Simulation summary

| compound | space group | functional | atomic volume [Å³ per atom] | lab value |
|---|---|---|---|---|
| CoFeLaO6Sr | Cm | r2SCAN+U | 11.4 | - |
| Cl4Cs2Cu | Pnma | r2SCAN+rVV10 | 31.6 | volume = 32.85 Å³/atom (diffraction) |
| La4NiGe3 | Pmm2 | r2SCAN | 26.2 | - |
| Au4Si | I-42m | r2SCAN | 18.0 | - |